Simulation summary

Ge3N4 [I-43d] / rev-vdW-DF2 / mean electron mass 0.20 m_e
wurtzite CdSe [P63mc] / DFT (PBE) / computed smallest direct gap 0.508 eV; vs expt.: band gap 1.8 eV (0 K)
BN [Fmm2], -3% [010] uniaxial strain, lateral dimensions fixed / GFN1-xTB (tight binding) (remark: without LO-TO splitting) / top optical phonon 1255 cm-1; vs expt.: unstrained BN (hexagonal, AA' stacking, P63/mmc): highest zone-centre phonon 1366 cm⁻¹ (Raman spectroscopy)
Ge2Sc2Te5 [P-3m1], +3% [1-100] uniaxial strain, lateral dimensions fixed / rVV10 / mean distance to the nearest neighbour 2.970 Å / shortest distance from Ge to its first shell of neighbours 3.027 Å / longest distance from Ge to its first shell of neighbours 3.081 Å
ScLu3S4 [Pm-3m] / DFT-LDA (remark: doubtful: it includes the strain energy of another functional's geometry) / energy of formation -2.1 eV/atom
α-GeTe, ε_biax = -0.8% in the (11-20) plane / HSE03 / computed band gap 0.4 eV; vs expt.: unstrained GeTe (R3m): optical gap 0.5 eV
Zr5HfN6 [C2/m] / DFT (PBEsol) / lowest optical phonon at the zone centre (negative if imaginary) 125.1 cm⁻¹
rock-salt PbSe [Fm-3m] / DFT-LDA / volume 28 Å³/atom; vs expt.: volume 28.45 Å³/atom (120 K, diffraction)
Y2Sc2InN5 [P1], P1 order with 53% unlike pairs / DFT (PBEsol) / density 5.897 g/cm³ / mean distance to the nearest neighbour 2.269 Å / lattice constant a 5.699 Å / lattice constant b 6.630 Å / lattice constant c 7.398 Å
NiCo2RuSi8 [P2/m], ε_biax = -3.6% in the (100) plane / SevenNet-l3i5 (machine-learned potential) / energy relative to the unstrained cell 14.25 meV/atom / mean in-plane stress, positive in tension -4.120 GPa
LaSbAl2O6 [R3] / DFT (PBEsol) / volume 11 Å³/atom
ordered Ba0.5Sr0.5HfO3 [Imm2], pressure: 10 GPa / DFT (PBEsol) / volume 13 Å³/atom